Simulation summary

At the HSE06 level, intermetallic Hf2ZrRh (P4/mmm) (under uniaxial strain of -0.8% in the [110] direction) shows a theoretical band-gap energy of 0.00 eV.

According to r2SCAN, ordered CaHf0.5Zr0.5Sb0.5P1.5 (Pm) ((001) in-plane biaxial strain of +1%, no out-of-plane cell relaxation) has a theoretical band-gap energy of 0.00 eV.

At the sX-LDA level, Ga3VO7 (gallium vanadium oxide) (R3m) shows a theoretical band-gap energy of 4.99 eV.

According to rVV10, 1T-hafnium disulfide has a theoretical band-gap energy of 0.98 eV. When it is measured, the band gap is 1.96 eV (1T octahedral layered).

At the HSE06 level, FrRbS3Se (Cm) shows a theoretical band-gap energy of 0.00 eV.

According to HSE06, ordered CsK1.5Na0.5H2F (C2) (+1% (001) biaxial strain) has a theoretical band-gap energy of 4.18 eV.

According to DD-r2SCANH, H3BOF4 (P-1) (at 3 GPa) has a theoretical band-gap energy of 14.87 eV.

At the HSE06 level, ordered Si0.5Ge0.5 (P-4m2) (under uniaxial strain of +1% in the [100] direction) shows a theoretical band-gap energy of 0.91 eV. Measurements on Si0.5Ge0.5 (alloy, amorphous) find an optical gap of 1.43 eV (film, hydrogenated a-Si,Ge:H, about 50 at.% Ge, magnetron sputtered, Tauc plot).

According to LDA, Zr2AlN (zirconium aluminum nitride) (R-3m) has a theoretical band-gap energy of 0.00 eV.

At the r2SCANh level, indium monoxide (InO) (I4/mmm) (+1% (001) biaxial strain) shows a theoretical band-gap energy of 1.48 eV.

According to HSE06, LaScSi (lanthanum scandium silicide) (P4/nmm) has a theoretical band-gap energy of 0.00 eV.

At the BEEF-vdW level, WMo2O8 (tungsten molybdenum oxide) (P-3m1) (-3% (0001) biaxial strain) shows a theoretical band-gap energy of 0.00 eV.

According to SCAN+rVV10, RuCo2Ni2 (R-3m) (+1.6% biaxial strain in the (0001) plane) has a theoretical band-gap energy of 0.00 eV.

At the TASK level, Pb3ZnS4 (P4/mmm) (on the lattice of Pb3SnS4) shows a theoretical band-gap energy of 1.51 eV.

At the r2SCANh level, Ba3SiO (Imma) (at 6 GPa) shows a theoretical band-gap energy of 0.40 eV. Experiment gives Ba3SiO (orthorhombic inverse perovskite, Pnma) at ambient pressure a band gap of 0.62 eV (ceramic, 300 K, diffuse reflectance).

At the OFR2 level, hafnium oxide (HfO2) (Pa-3) shows a theoretical band-gap energy of 3.95 eV. Experiment gives HfO2 (phase not stated) a band gap of 6.07 eV.